Simulation summary

r2SCAN gives Cd1 I4 Ti2 [C2/m, #12] (under biaxial strain of +0.8% in the (001) plane) a lattice parameter a of 20.13 angstrom, a b of 3.765 angstrom, a cell length c of 6.665 angstrom, a volumetric mass density of 4.709 g/cc, an average nearest-neighbor distance of 2.935 angstrom and a shortest Cd–neighbor distance in the first coordination shell of 3.765 angstrom. r2SCAN predicts that orthorhombic BaSi2 [Pnma] (at 8 GPa) has a lattice parameter a of 8.466 angstrom, a b of 6.417 angstrom, a cell length c of 11.00 angstrom, a volumetric mass density of 4.301 g/cc, an average nearest-neighbor distance of 2.647 angstrom and a shortest Ba–neighbor distance in the first coordination shell of 3.222 angstrom. Measurements on BaSi2 (Pnma) find a = 8.92, b = 6.75, c = 11.57 Å (diffraction, on the paper's own axes). Measurements on BaSi2 (orthorhombic BaSi2 type, Pnma) at ambient pressure find a density of 3.68 g/cm³.